Computed values

* beta-stannous sulfide in Cmcm, no. 63: PBEsol formation energy -0.50 eV per atom; vs expt.: SnS (Pnma): formation enthalpy -100 kJ/mol (298 K)
* S4SeTe3Zn8 in P3m1, no. 156: PBE mh* (harmonic average over directions) 0.254 m₀
* B1 sodium bromide, under biaxial strain of -1.2% in the (001) plane: PBE+D3(BJ) E(ε) − E(0) 1.444 meV per atom, average in-plane stress (tensile positive) -0.747 GPa
* γ′-CFe4, uniaxially strained by +3% along [111], zero transverse strain: PBE density of states within about 0.2 eV of the Fermi energy 1.130 states/eV per atom, electron spin polarization in an energy window around EF -57.26 %, highest spin moment of any atom 3.033 μB, stress along the uniaxial loading direction (positive for tension) 6.948 GPa
* rock-salt PbSe in Fm-3m, +1% biaxial strain in the (001) plane: r2SCAN (remark: without LO-TO splitting) maximum zone-center phonon frequency (no LO-TO splitting) 29 1/cm; vs expt.: unstrained PbSe (NaCl type, Fm-3m): zone-centre TO phonon 44 cm⁻¹ (77 K)
* ordered Sc0.25Al0.75N in Pm, no. 6: PBEsol mass density 3.336 g/cc, mean distance to the closest neighbouring atom 1.906 Å, a-axis lattice constant 5.031 Å, unit-cell parameter b 3.205 Å, unit-cell edge length c 5.616 Å, conventional-cell β 90.32 deg
* HfTiN in Pmn21: PBEsol atomic volume 13.6 Å³ per atom
* rutile titanium(IV) oxide in P42/mnm, no. 136, P = 7.5 GPa: LDA atomic volume 9.8 Å³ per atom; vs expt.: TiO2 (P42/mnm) at ambient pressure: volume 10.39 Å³/atom (300 K, diffraction)